Computed values

1. Heusler Co2MnSi (space group Fm-3m): BEEF-vdW unit-cell parameter a 5.644 Å [observed: a = 5.659 Å (single crystal, 298 K, single-crystal X-ray diffraction)]
2. red bronze Mo₃KO₉: revTPSS spin moment per Mo atom 0.00 μB
3. tetragonal Sn₂RbBr₅ (space group I4/mcm, #140): r2SCANh mean atomic volume 33.8 A^3/atom
4. K3Mo10O30 (space group C2/m): optB88-vdW longitudinal sound speed 4.94 km/s, transverse elastic wave velocity 2.95 km/s, θ_Debye 369 K [observed: K0.30MoO3 (alloy, C2/m): Debye temperature 320 K (calorimetric, low-temperature specific heat)]
5. NaBrO3 (space group P213): PBE+D3 formation energy -0.63 eV atom⁻¹ [observed: formation enthalpy -334.09 kJ/mol, or -0.69252 eV/atom (298 K)]
6. hexagonal Ti₃SiC₂ (space group P6₃/mmc, #194): r2SCANh unit-cell parameter a 3.057 Å, cell parameter along the c axis 17.637 Å [observed: a = 3.067, c = 17.672 Å (312 MAX phase, hexagonal, 300 K, powder XRD)]
7. GdNi (space group Cmcm): vdW-DF-cx spin moment per Gd atom 6.97 μB, spin moment per Ni atom 0.03 μB [observed: ordered moment 0.12 μB (for Ni, roughly, spin and orbital parts together, opposite to the Gd moments, at 25 K, by x-ray magnetic circular dichroism, on a polycrystal)]
8. rhombohedral CsGeBr₃ (space group R3m, #160), on the r2SCAN+rVV10 structure: PBE0 calculated electronic band gap 2.11 eV
9. olivine-type NiLiPO₄: r2SCAN+U (remark: the highest polar mode's) TO phonon frequency at Γ 1139 cm⁻¹
10. β-AlK₃F₆: PET-OMat (a learned potential that was trained on PBE), at its own relaxed structure and not DFT's mean atomic volume 16.0 A^3/atom
11. orthorhombic EuLiPSe₄ (space group Ama2, #40): vdW-DF2 unit-cell parameter a 9.969 Å, cell parameter along the b axis 10.197 Å, cell parameter along the c axis 7.795 Å [observed: a = 10.559, b = 10.415, c = 6.492 Å (crystal structure refinement, on the paper's own axes)]
12. InCl3 (space group C2/m): PBE0 calculated smallest direct gap 5.94 eV